First-principles data

TlLuW2O8 (No. 15); DD-r2SCANH with spin-orbit coupling; excess of the least direct gap over the band gap by DD-r2SCANH: 0.09 eV
LiNi2ScO4 (Cmmm); r2SCAN+U+rVV10; shear modulus: 98 GPa; Young's modulus: 246 GPa
BiMg2ScMo6O24 (No. 4); DFT-HSE06; computed least direct gap: 2.71 eV
SrTbIr4 (No. 166); DFT-r2SCAN; volume: 18.5 Å³ per atom
Ir2SiS3 (Pc); r2SCAN+rVV10; density: 9.18 g/cm³; energy above competing phases: -8 meV/atom; cohesive energy: 5.51 eV/atom
LaTiTaO6 (No. 149); G0W0 with the Bethe-Salpeter equation (from r2SCAN); computed optical gap by G0W0 and the Bethe-Salpeter equation: 4.74 eV; energy of the lowest direct exciton by G0W0 and the Bethe-Salpeter equation: 4.82 eV; computed binding energy of the exciton that the optical gap counts: 0.90 eV
HfTiN (No. 65); DFT-r2SCAN; volume: 13.8 Å³ per atom
Al5O8 (P63mc); DFT-r2SCAN (remark: the magnetic order is undecided); largest atomic moment: 0.28 μB; magnetisation: 0.10 T; size of the spin polarisation at Fermi level: 100 %; lead of parallel spins over the best other order: 1 meV per magnetic atom
ordered Mg0.25Zn0.75O (No. 186); DD-r2SCANH with spin-orbit coupling; computed band gap: 4.35 eV [observed: Mg0.25Zn0.75O (alloy, wurtzite, P63mc): band gap = 3.8 eV (film, 300 K, optical absorption)]
ordered MgTe0.0625Se0.75S0.1875 (11-20) (No. 194); DFT-r2SCAN; surface energy: 0.75 J/m²
KNa3 (P63/mmc), (0001) surface; DFT-r2SCAN; work function: 2.64 eV
TiMn2Co4Sb3 (No. 137); DFT-r2SCAN; bulk modulus: 145 GPa